Benchmark for Nd2O2S (P-3m1)

Band gap
- calculated, DFT-PBEsol: 0.00 eV
- calculated, DFT-PBE: 0.30 eV
- calculated, hybrid DFT (HSE06): 3.54 eV
- calculated, DFT (r2SCAN): 1.45 eV
- calculated, r2SCAN-L: 1.21 eV
- calculated, sX-LDA: 3.58 eV
- calculated, PBEsol+SOC: 0.00 eV
- calculated, MS0: 2.33 eV
- calculated, v2-sregTM: 1.06 eV
- calculated, TASK: 0.49 eV
- lab: 4.28 eV (optical band gap)

Lattice constant c
- calculated, DFT-PBEsol: 6.694 Å
- calculated, DFT-PBE: 6.806 Å
- lab: 6.788 Å (powder XRD)

Density
- calculated, DFT-PBEsol: 6.685 g/cm³
- calculated, DFT-PBE: 6.21 g/cm³
- calculated, r2SCAN+rVV10: 6.33 g/cm³
- calculated, DFT (r2SCAN): 6.27 g/cm³
- calculated, hybrid DFT (HSE06): 6.31 g/cm³
- lab: 6.22 g/cm³